* orthorhombic AlOCl (Pmmn, #59), conduction electrons: r2SCAN + SOC Seebeck coefficient (1e+18 cm⁻³ doping, 900 K) -520 uV/K, Seebeck coefficient (1e+19 cm⁻³ doping, 900 K) -323 uV/K, Seebeck coefficient (1e+20 cm⁻³ doping, 900 K) -144 uV/K
* CaFe2O4-type SrSc<sub>2</sub>O<sub>4</sub>, absolute temperature 300 K: r²SCAN κ<sub>ph</sub> 7.2 W/m-K, isotopically pure lattice thermal conductivity 7.2 W/m-K, lattice contribution to the thermal conductivity with 100 nm grains 5.1 W/m-K, phononic thermal diffusivity 2.7 mm²/s, C<sub>V</sub> 2.65 MJ/(m³ K), heat-capacity-weighted anharmonic linewidth (% of frequency) 1.8
* monoclinic LiBaB<sub>3</sub>S<sub>6</sub> (Cc, #9): r²SCAN V/N 23 Å³ per atom; vs expt.: volume 22.00 Å³/atom (diffraction)
* monoclinic Ca<sub>2</sub>WO<sub>5</sub> (C2, #5): r²SCAN rms vibrational amplitude of calcium along a single axis at T = 0 K 0.047 Å, rms vibrational amplitude of tungsten along a single axis at T = 0 K 0.030 Å, rms vibrational amplitude of oxygen along a single axis at T = 0 K 0.059 Å
* monoclinic Pb<sub>2</sub>GeS<sub>4</sub> (P2<sub>1</sub>/c, #14): r2SCAN+rVV10 and r2SCAN ⟨ħω_LO⟩ 23 meV
* InAsSe (Pnma): r2SCAN + SOC (remark: The undoped crystal's own electrons and holes change the coefficient by 10 μV/K or more up to 10¹⁸ per cm³ at 900 K, and the second set's often at heavier doping and lower temperature too. Those values hang on the gap, and on giving electrons and holes the same relaxation time. r2SCAN usually makes a gap too narrow. HSE06 gives these bands a gap of 1.22 eV) Seebeck coefficient at zero doping and T = 600 K -470 uV/K, Seebeck coefficient at zero doping and T = 900 K -346 uV/K
* tetragonal FeAl<sub>2</sub>O<sub>4</sub> (I4<sub>1</sub>/amd, #141): r2SCAN+U and HSE06 high-frequency dielectric constant 3.33, ionic dielectric constant ε<sub>ion</sub> 7.83, optical refractive index 1.83, birefringence 0.045, optical reflectivity at photon energies below E<sub>g</sub> 0.085, electronic polarizability 7.07 Å³ per formula unit; vs expt.: FeAl2O4 (spinel, Fd-3m): refractive index 1.83 (at 589 nm)
* orthorhombic AgC<sub>2</sub>N<sub>3</sub> (Pnma, #62): r2SCAN+rVV10 shortest C–N distance 1.17 Å, shortest Ag–N distance 2.08 Å